MnCoB2 (Amm2) by r²SCAN -> net magnetic moment 0.9 μB/atom; vs observed: Co0.5Mn0.5B (alloy, Pnma): saturation moment per atom 0.4245 μB (VSM)
ZrSb (Cmcm) by r²SCAN (remark: the magnetic order is undecided) -> net magnetic moment 0.2 μB/atom
Ba4MnIr4Cu (P2/m) by r²SCAN -> net magnetic moment 0.0 μB/atom
BaFeO4 (Pnma) by r²SCAN -> net magnetic moment 0.0 μB/atom